Computed values

Within r2SCAN, FrAlGe (101) (P4/nmm) (7.9 Å thin film) is found to have a density of states within about 0.2 eV of the Fermi level of 0.120 states/eV per atom.

Mo2O2Br3Cl5 (P1) was studied in TM (remark: doubtful: it includes the strain energy of another functional's geometry), where its energy of formation equals -1.11 eV/atom.

Within HSE06+D3, Sb2SnTe4Se (P1) is found to have a calculated band gap of 1.21 eV.

Within MACE-MPA-0 (machine-learned potential), Sr2CdO3 (10-10) (P-3m1) (6.1 Å thin film) (remark: doubtful: the cells may differ in a second way, such as a distortion that only some of them made, so their differences needn't come from the stated change) is found to have a surface energy of 1.04 J/m2.

γ-MnO2 (C2/m) was studied in HSE06 (remark: not the ground state), where its calculated band gap equals 2.38 eV. In the lab, MnO2 (P42/mnm) shows a band gap of 0.26 eV (powder).

Within GW (G0W0 from r2SCAN), Cs2AsBr5 (I4mm) is found to have a calculated widest gap near the Fermi level of 4.503 eV and a calculated gap between filled and empty levels of 4.503 eV.

Within HISS, the (100) surface of Sc3Mo4 (I4/mmm) (7.9 Å film) is found to have a work function of 3.31 eV.

An Ir substitutional on Si (IrSi) in orthorhombic SiS2 (site fraction 1/16) was studied in r2SCAN+rVV10, where its substitution energy equals 3.54 eV.

A neutral missing Na atom (VNa) in Rb5NaO2Te (P4/mmm) (36-atom host supercell) was studied in EV93, where its net spin moment of the cell equals 1.005 μB and its largest spin moment on one atom equals 0.265 μB.

A Bi substitutional on Se (BiSe) in Cu3NbSeTe3 (R3m) (site fraction 1/4) was studied in HSE06, where its substitution energy equals 2.62 eV.

Within SevenNet-0 (machine-learned potential), FePt3Ni4 (Immm) is found to have an energy of formation of -0.07 eV/atom.

Zr6C5 (C2/m) was studied in r2SCAN, where its volume equals 14.3 Å³/atom.

Within MS-B86bl, Au3Ag2In2 (001) (P-1) (13.2 Å thin film) is found to have a work function of 3.87 eV.

Within MACE-MPA-0 (machine-learned potential), CrRu2Zn (P4/mmm) is found to have a shear modulus (Hill average) of 91.67 GPa, a Young's modulus (Hill average) of 240.1 GPa, an elastic constant C11 of 300.9 GPa, an elastic constant C12 of 166.2 GPa, an elastic constant C13 of 176.2 GPa and an elastic constant C33 of 256.5 GPa.

Within PBEsol, MoPt5Cu4 (101) (P4/mmm) (5.4 Å thin film) is found to have a density of states within about 0.2 eV of the Fermi level of 0.919 states/eV per atom.

The (100) surface of MnCo3 (I4/mmm) (8.6 Å film) was studied in PBEsol (remark: doubtful), where its net moment equals 1.25 μB/atom.

RhIn2 (10-10) (P-62m) (12.8 Å thin film) was studied in HSE06 (remark: doubtful: it includes the strain energy of another functional's geometry), where its surface energy equals 1.01 J/m2.

RuRh4Al5 (101) (P4/mmm) (5.8 Å thin film) was studied in r2SCAN+SOC, where its work function equals 3.98 eV.

Within r2SCAN, an Au substitutional on Zn (AuZn) (4-fold site) in La2ScZn3Ga4 (C222) (site fraction 1/9) is found to have a substitution energy of -0.77 eV.

CuAu-type NbIr was studied in LDA, where its density of states within about 0.4 eV of the Fermi level equals 0.849 states/eV per atom.

CO2 (C2) was studied in B3PW91, where its calculated band gap equals 10.09 eV.

A neutral Nb-on-Cr antisite (NbCr) in a sheet of NbCr2Se6 (27-atom host supercell) was studied in LDA (remark: doubtful), where its net spin moment of the cell equals 11.37 μB.

BaRhO6I (11-20) (P312) (10.5 Å thin film) was studied in SevenNet-l3i5 (machine-learned potential), where its surface energy equals 0.53 J/m2.

Ir2Rh (I4/mmm) was studied in PBEsol, where its density of states within about 0.2 eV of the Fermi level equals 0.979 states/eV per atom and its mean Fermi velocity equals 6.246 10⁵ m/s.